DFT results

Formula; Space group; System; Method; Remark; Result; experimental value
FePt₅; P6̄2m, no. 189; Ni_Fe center, substitution level 1/6; r2SCAN meta-GGA; -; "lattice constant a 4.778 Å; lattice constant c 4.536 Å; mean distance from the doped site to its 12 nearest neighbours 2.769 Å; change in volume per atom -0.197 %"; -
monoclinic aluminum niobate; -; -; r2SCAN meta-GGA; -; "lattice constant a 12.13 Å; lattice constant b 3.767 Å; lattice constant c 6.482 Å; β of the conventional cell 107.8 °"; a = 12.156, b = 3.735, c = 6.489 Å (X-ray powder diffraction, on the paper's own axes)
TlIn4I5; C2/m; Hg substituting for In (site 2 of 2), 1 in 12; r2SCAN meta-GGA; -; "lattice constant a 8.402 Å; lattice constant b 5.003 Å; lattice constant c 20.24 Å; mean distance from the doped site to its 6 nearest neighbours 3.661 Å; change in volume per atom -1.754 %"; -
Cr₂CuTe₄; I4₁/amd, no. 141; Fe_Cu center, substitution level 1/4; r2SCAN meta-GGA; -; "lattice constant a 7.959 Å; lattice constant c 11.24 Å; mean distance from the doped site to its 4 nearest neighbours 2.586 Å; change in volume per atom 1.272 %"; -
PW₃; C2, no. 5; Te_P center, substitution level 1/8; r2SCAN meta-GGA; -; "lattice constant a 10.92 Å; lattice constant b 9.973 Å; lattice constant c 4.872 Å; mean distance from the doped site to its 8 nearest neighbours 2.648 Å; change in volume per atom 2.537 %"; -
AuNi₂Zn; P4/mmm, no. 123; -; r2SCAN meta-GGA; -; "lattice constant a 3.761 Å; lattice constant c 3.629 Å; density 12.29 g/cm³; mean distance to the nearest neighbour 2.613 Å; mean distance from Ni to its 12 nearest neighbours 2.628 Å"; -
Pt₉SbSn₂; P4/mmm, no. 123; Fe_Pt center (site 2 of 4), substitution level 1/18; DFT (PBEsol); -; "lattice constant a 4.009 Å; lattice constant c 11.99 Å; mean distance from the doped site to its 12 nearest neighbours 2.792 Å; change in volume per atom -0.762 %"; -
beta-silver gallium oxide; -; -; r2SCAN meta-GGA; -; "lattice constant a 5.518 Å; lattice constant b 7.161 Å; lattice constant c 5.518 Å"; a = 5.562, b = 7.147, c = 5.469 Å (293 K, diffraction, on the paper's own axes)
MoGa3; P42/mnm; -; r2SCAN meta-GGA; -; "lattice constant a 6.483 Å; lattice constant c 7.374 Å"; -
HfTiPdCu; P4mm; -; r2SCAN meta-GGA; -; "lattice constant a 3.233 Å; lattice constant c 6.159 Å; density 10.22 g/cm³; mean distance to the nearest neighbour 2.694 Å; shortest distance between two atoms 2.680 Å"; -
V2O5; P-1; -; rVV10; -; "lattice constant a 4.282 Å; lattice constant b 6.622 Å; lattice constant c 6.723 Å"; -
S₂Se₂SnTi; Cm, no. 8; -; r2SCAN meta-GGA; -; "lattice constant a 12.88 Å; lattice constant b 7.140 Å; lattice constant c 7.533 Å"; -
As₃Ra; C2/m, no. 12; K_Ra center, substitution level 1/8; r2SCAN meta-GGA; -; "lattice constant a 10.45 Å; lattice constant b 7.841 Å; lattice constant c 6.281 Å; mean distance from the doped site to its 10 nearest neighbours 3.582 Å; change in volume per atom -0.696 %"; -
ordered La₄Ge₂.₅Sn₀.₅; I4̄, no. 82; Si_Ge center (site 1 of 2), substitution level 1/10; r2SCAN meta-GGA; -; "lattice constant a 9.474 Å; lattice constant c 9.458 Å; mean distance from the doped site to its 8 nearest neighbours 3.260 Å; change in volume per atom -0.171 %"; -
NiAs-type MgTe; P63/mmc; Be substituting for Mg, 12.5% Be; HSE06 hybrid DFT; -; "lattice constant a 4.218 Å; lattice constant c 6.847 Å; mean distance from the doped site to its 6 nearest neighbours 2.842 Å; change in volume per atom 0.944 %"; -
wolframite-type nickel molybdate; -; Li_Ni center, substitution level 1/4; r2SCAN meta-GGA; not the ground state; "lattice constant a 4.558 Å; lattice constant b 5.654 Å; lattice constant c 4.839 Å; mean distance from the doped site to its 6 nearest neighbours 2.103 Å; change in volume per atom -0.905 %"; -
Zr5Ti3N8; P4/mmm; P substituting for N (site 2 of 5), 6.25% P; r2SCAN meta-GGA; -; "lattice constant a 3.215 Å; lattice constant c 18.04 Å; mean distance from the doped site to its 6 nearest neighbours 2.344 Å; change in volume per atom 3.977 %"; -
Cd₆HgTe₇; R3m, no. 160; -; HSE06 hybrid DFT; -; "lattice constant a 4.642 Å; lattice constant c 79.56 Å"; -
As₂Ni₈Sn; P1̄, no. 2; -; r2SCAN meta-GGA; -; "lattice constant a 4.464 Å; lattice constant b 5.036 Å; lattice constant c 6.771 Å; density 9.147 g/cm³; mean distance to the nearest neighbour 2.329 Å; shortest distance between two atoms 2.267 Å"; -
AsCaSe₃; P1, no. 1; -; HSE06 hybrid DFT; -; "lattice constant a 5.907 Å; lattice constant b 5.998 Å; lattice constant c 8.342 Å"; -
YZr2N3; P-3m1; Hf substituting for Zr, 1 in 8; r2SCAN meta-GGA; -; "lattice constant a 3.297 Å; lattice constant c 8.115 Å; mean distance from the doped site to its 6 nearest neighbours 2.268 Å; change in volume per atom -0.330 %"; -
ordered Hf₀.₅Ti₂.₅N₂O₃; Cm, no. 8; S_N center (site 1 of 4), substitution level 1/12; r2SCAN meta-GGA; -; "lattice constant a 9.940 Å; lattice constant b 3.921 Å; lattice constant c 9.941 Å; mean distance from the doped site to its 4 nearest neighbours 2.405 Å; change in volume per atom 2.097 %"; -
Br₃InMg; Pnma, no. 62; -; r2SCAN meta-GGA; -; "lattice constant a 9.603 Å; lattice constant b 3.949 Å; lattice constant c 15.47 Å; density 4.289 g/cm³; mean distance to the nearest neighbour 2.747 Å; shortest distance between two atoms 2.611 Å"; a = 9.44, b = 3.954, c = 15.374 Å (diffraction, on the paper's own axes)
AsCdSbSn; R3m, no. 160; In_Cd center, substitution level 1/7; r2SCAN meta-GGA; -; "lattice constant a 4.489 Å; lattice constant c 21.92 Å; mean distance from the doped site to its 4 nearest neighbours 2.724 Å; change in volume per atom 0.624 %"; -